Simulation summary

vdW-DF-cx run on beta-HfB2O5 finished: bulk modulus = 232 GPa [observed: bulk modulus = 223 GPa (single crystal, synchrotron single-crystal X-ray diffraction in a diamond anvil cell)]
hybrid DFT (HSE06) run on α-Cr2O3 finished: bulk modulus = 239 GPa [observed: bulk modulus = 231 GPa (eskolaite, corundum type, 300 K)]
r²SCAN+D3 run on Ca4GdO(BO3)3 [Cm] finished: bulk modulus = 111 GPa
r²SCAN+rVV10 run on B2 YMg [Pm-3m] finished: bulk modulus = 45 GPa [observed: bulk modulus = 42 GPa (Voigt average from measured stiffnesses)]